Computed values

Within SevenNet-0 (machine-learned potential), tetragonal barium manganese phosphide (BaMnP) [P4/nmm] is found to have a shear modulus (Hill average) of 12.90 GPa, a Young's modulus (Hill average) of 33.34 GPa, an elastic constant C11 of 71.76 GPa, an elastic constant C12 of 20.87 GPa, an elastic constant C13 of 10.04 GPa and an elastic constant C33 of 34.14 GPa. trigonal lanthanum zirconium nickel germanide (LaZrNi2Ge2) [P-3m1] was studied in SevenNet-0 (machine-learned potential), where its shear modulus (Hill average) equals 34.38 GPa, its Young's modulus (Hill average) equals 93.28 GPa, its elastic constant C11 equals 178.1 GPa, its elastic constant C12 equals 101.6 GPa, its elastic constant C13 equals 82.11 GPa and its elastic constant C33 equals 119.0 GPa. Within r²SCAN, orthorhombic K4Br3Cl [Imm2] is found to have a formation energy of -2.05 eV per atom. Within PET-OMat-S (machine-learned potential), In4Al3Sb3As4 [R3m] is found to have a formation energy of -0.20 eV per atom. tetragonal WRu4Al3 intermetallic [I4/mmm] was studied in MACE-MPA-0 (machine-learned potential) (remark: without LO-TO splitting), where its highest zone-center phonon frequency equals 330 cm⁻¹. chalcopyrite AlAgSe2 [I-42d] was studied in PBEsol (remark: doubtful), where its mean electronic relative permittivity equals 7.386 and its long-wavelength refractive index (mean over directions) equals 2.718. In experiments on AlAgSe2 (I-42d), the refractive index is 2.47 (chalcopyrite). monoclinic Ge3SnO8 [C2/m] was studied in PBEsol, where its elastic Debye temperature equals 658.7 K. orthorhombic Pd3Pt3Cu2 intermetallic [Immm] was studied in AM05 (remark: doubtful: it includes the strain energy of another functional's geometry), where its energy of mixing from Pt3Cu and Pd3Cu in the P4/mmm structure equals -17.17 meV/atom. tetragonal VPd2Zn intermetallic [P4/mmm] was studied in r²SCAN, where its density equals 9.824 g/cm³, its mean distance to the nearest neighbour equals 2.672 Å, its lattice constant a equals 2.748 Å, its lattice constant c equals 7.368 Å and its mean distance from the Pd site to its 12 nearest neighbours equals 2.701 Å. Within LDA, tetragonal Mg6InSn intermetallic [P4/mmm] is found to have a volume of 22.0 Å³ per atom. L12 Ni3Cr (+1% axial strain in the [001] direction) was studied in PBEsol+DMFT, where its calculated band gap equals 0.00 eV. Within HSE06, tetragonal Y3Ag2Ga intermetallic [P4/mmm] is found to have a bulk modulus of 67 GPa. tetragonal LaCuAu2 intermetallic [I4/mmm] was studied in PET-OMat-S (machine-learned potential), where its lowest optical phonon at the zone centre (negative if imaginary) equals 45.16 cm⁻¹. cubic zinc gallium nitride (Zn3GaN4) [P-43m] was studied in r²SCAN, where its formation energy equals 0.24 eV per atom. Within PET-OMat-S (machine-learned potential), tetragonal silver tungsten telluride (Ag2WTe4) [I-42m] (remark: doubtful: it includes the strain energy of another functional's geometry) is found to have a formation energy of 0.00 eV per atom. Within PBEsol, Ga4B2As5Sb [P3m1] is found to have a shear modulus (Hill average) of 51.12 GPa, a Young's modulus (Hill average) of 126.5 GPa, an elastic constant C11 of 150.0 GPa, an elastic constant C12 of 49.67 GPa, an elastic constant C13 of 32.30 GPa and an elastic constant C33 of 196.8 GPa. Within PBEsol, Zn3Cd2HgTe6 [P3m1] (remark: without LO-TO splitting) is found to have a highest zone-center phonon frequency of 191 cm⁻¹. rhombohedral scandium copper telluride (ScCuTe2) [R3m] was studied in MACE-MPA-0 (machine-learned potential), where its formation energy equals -0.84 eV per atom. Within r²SCAN, Cs2PdS2 [Immm] (remark: doubtful) is found to have a mean electron effective mass of 1.43 electron masses. Within PBEsol, orthorhombic HfTi2Fe intermetallic [Immm] is found to have a bulk modulus of 142 GPa. Within HSE06, orthorhombic scandium gallium phosphide (Sc2GaP) [Cmcm] (remark: without LO-TO splitting) is found to have a highest zone-center phonon frequency of 371 cm⁻¹. Ba3Ca3Bi2SbH3 [R32] was studied in PBEsol (remark: doubtful), where its mean electronic relative permittivity equals 9.369 and its long-wavelength refractive index (mean over directions) equals 3.061. tetragonal calcium platinum nitride (Ca2PtN2) [I4/mmm] was studied in r²SCAN, where its density equals 6.310 g/cm³, its mean distance to the nearest neighbour equals 2.105 Å, its lattice constant a equals 3.584 Å, its lattice constant c equals 12.43 Å and its mean distance from the Pt site to its 2 nearest neighbours equals 1.908 Å. Within SevenNet-0 (machine-learned potential), tetragonal strontium silver phosphide (SrAg2P2) [I4/mmm] (remark: doubtful: the cell is unstable against strain in DFT) is found to have a shear modulus (Hill average) of 17.79 GPa, a Young's modulus (Hill average) of 48.89 GPa, an elastic constant C11 of 95.92 GPa, an elastic constant C12 of 50.90 GPa, an elastic constant C13 of 49.10 GPa and an elastic constant C33 of 91.47 GPa. orthorhombic lead oxide (PbO) [Imm2] ((001) biaxial strain, ε = +0.8%) was studied in HSE06, where its calculated smallest direct gap equals 2.450 eV. In experiments on unstrained PbO (P4/nmm), the smallest direct gap is 2.84 eV (300 K, optical absorption). tetragonal MoNiAu2 intermetallic [P4mm] was studied in PET-OMat-S (machine-learned potential), where its elastic constant C44 equals 34.60 GPa, its Poisson's ratio (Hill average) equals 0.390, its longitudinal speed of sound in a polycrystal equals 3.848 km/s, its transverse speed of sound in a polycrystal equals 1.636 km/s and its elastic Debye temperature equals 221.0 K. rhombohedral C5N4 [R3c] (external pressure of 0.5 GPa) was studied in PBEsol+D3(BJ), where its calculated band gap equals 5.35 eV. Within LDA, orthorhombic Zn2LiNaK2S4 [C222] is found to have a formation energy of -1.12 eV per atom. trigonal lithium ruthenium fluoride (LiRuF6) [P312] was studied in LDA, where its volume equals 10.8 Å³ per atom. IrNi5 [Cmmm] (-0.75% biaxial strain in the (010) plane) was studied in HSE06 (remark: doubtful: the cell isn't fully relaxed), where its volume equals 11.8 Å³ per atom. Within HSE06, cubic TaAuZn2 intermetallic [Fm-3m] is found to have a formation energy of 0.20 eV per atom. Within HSE06, trigonal AlIn5P4As2 [P3m1] is found to have a calculated smallest direct gap of 1.251 eV.